Calculated properties

compound & symmetry & case & theory & result & measured \\
\hline
MgHfIrIn & F-43m & - & PBEsol+D3(BJ)-ATM & calculated smallest valence-to-conduction band gap at the same k-point 1.266 eV & - \\
Sc$_2$InGaO$_6$ & P$\bar{3}$m1 & - & vdW-DF-C09 & calculated smallest valence-to-conduction band gap at the same k-point 2.085 eV & - \\
InAl2BN4 & P-42m & +1.2% uniaxial strain along [001] & HSE06 hybrid DFT & calculated smallest valence-to-conduction band gap at the same k-point 3.361 eV & - \\
SrNiF$_6$ & R$\bar{3}$m & under an applied pressure of 4 GPa & HSE06 hybrid DFT & calculated smallest valence-to-conduction band gap at the same k-point 4.071 eV & - \\
BaGaAlSe$_4$ & P4/nbm & +1.5% equibiaxial strain in (001), other strain components zero & r2SCANh & calculated smallest valence-to-conduction band gap at the same k-point 3.233 eV & - \\
HfZr$_2$TiO$_8$ & Imm2 & - & TASK & calculated smallest valence-to-conduction band gap at the same k-point 3.593 eV & - \\
Zn$_2$SiO$_4$ & I$\bar{4}$2d & under an applied pressure of 9 GPa & HSE06 hybrid DFT & calculated smallest valence-to-conduction band gap at the same k-point 5.036 eV & Zn2SiO4 (willemite, R-3) at ambient pressure: band gap = 5.4 eV \\
Ba$_2$RhNbO$_6$ & Fm$\bar{3}$m & - & PBE0-1/3 & calculated smallest valence-to-conduction band gap at the same k-point 4.599 eV & - \\
Rb4HCl3 & Cmmm & at 8 GPa & r2SCAN meta-GGA & calculated smallest valence-to-conduction band gap at the same k-point 4.525 eV & - \\
rock-salt BaO & - & uniaxially strained by +0.8% along [001] & rev-vdW-DF2 & calculated smallest valence-to-conduction band gap at the same k-point 2.030 eV & unstrained BaO (NaCl type, Fm-3m): smallest direct gap = 3.98 eV (single crystal, 2 K, direct gap at X point) \\
Ag$_4$TiTe$_4$ & I$\bar{4}$2m & -4.5% equibiaxial strain in (110), other strain components zero & GGA-PBEsol & calculated smallest valence-to-conduction band gap at the same k-point 1.214 eV & - \\
Ti$_3$Pt$_3$Sn$_2$Si & P3m1 & - & DD-RSH-CAM & calculated smallest valence-to-conduction band gap at the same k-point 1.617 eV & - \\
A-type Y$_2$O$_3$ & P$\bar{3}$m1 & - & HSE12 & calculated smallest valence-to-conduction band gap at the same k-point 6.583 eV & Y2O3 (Ia-3): band gap = 5.7 eV \\
NaLi$_2$KI$_4$ & I$\bar{4}$2m & - & mBEEF & calculated smallest valence-to-conduction band gap at the same k-point 4.686 eV & - \\
LiCa$_2$SbO & P4/mmm & - & r2SCAN meta-GGA & calculated smallest valence-to-conduction band gap at the same k-point 0.642 eV & - \\
alpha-NaAlO$_2$ & - & - & WC & calculated smallest valence-to-conduction band gap at the same k-point 5.099 eV & - \\
MgAt$_2$ & P4$_2$/nmc & - & HSE06+D3 & calculated smallest valence-to-conduction band gap at the same k-point 3.129 eV & - \\
MgTeO$_4$ & I$\bar{4}$ & - & HSE06 hybrid DFT & calculated smallest valence-to-conduction band gap at the same k-point 5.058 eV & - \\
MgH$_2$CdO$_2$Cl$_2$ & P3m1 & - & HSE06 hybrid DFT & calculated smallest valence-to-conduction band gap at the same k-point 4.549 eV; hole eff. mass (directional harmonic avg.) 1.154 m_0 & - \\
Ba$_3$SiO & Imma & under an applied pressure of 1.5 GPa & HSE06 hybrid DFT & calculated smallest valence-to-conduction band gap at the same k-point 0.334 eV & - \\
BaS & R3m & on the lattice of SrS & r2SCAN meta-GGA & calculated smallest valence-to-conduction band gap at the same k-point 2.609 eV & unstrained BaS (NaCl type, Fm-3m): smallest direct gap = 3.94 eV (single crystal, 2 K, direct gap at X point) \\
Ba$_3$PdO$_4$ & I4/mmm & - & GW (G0W0 from r2SCAN) & calculated smallest valence-to-conduction band gap at the same k-point 3.303 eV & - \\
Al2 Ga1 In1 N4 & I$\bar{4}$ & (001) biaxial strain, ε = +1.5% & DD-r2SCANH & calculated smallest valence-to-conduction band gap at the same k-point 3.661 eV & - \\
Pb$_4$Zr$_3$O$_{10}$ & I4/mmm & in the unit cell of Ba$_4$Zr$_3$O$_{10}$ & HISS & calculated smallest valence-to-conduction band gap at the same k-point 3.576 eV & - \\
Sn3S3Se2Te & R3 & - & DD-RSH-CAM & calculated smallest valence-to-conduction band gap at the same k-point 1.587 eV & - \\
ZrSe2 & R-3m & - & optB88-vdW & calculated smallest valence-to-conduction band gap at the same k-point 1.046 eV & ZrSe2 (P-3m1): smallest direct gap = 1.61 eV \\
MgLa$_2$O$_4$ & Imma & - & BEEF-vdW & calculated smallest valence-to-conduction band gap at the same k-point 3.300 eV & - \\
YZnPO & R$\bar{3}$m & - & r2SCAN0 & calculated smallest valence-to-conduction band gap at the same k-point 2.926 eV & - \\
SnSi$_2$ & I4$_1$/amd & +1.6% equibiaxial strain in (110), other strain components zero & PBEsol0 & calculated smallest valence-to-conduction band gap at the same k-point 1.168 eV & - \\
CsInCl$_2$ & R$\bar{3}$m & in the unit cell of CsInBr$_2$ & HSE06 hybrid DFT & calculated smallest valence-to-conduction band gap at the same k-point 4.197 eV & - \\
TiGeO$_4$ & I$\bar{4}$m2 & - & r2SCANh+SOC & calculated smallest valence-to-conduction band gap at the same k-point 3.950 eV & - \\
In2PSb & P3m1 & - & HISS & calculated smallest valence-to-conduction band gap at the same k-point 0.244 eV & - \\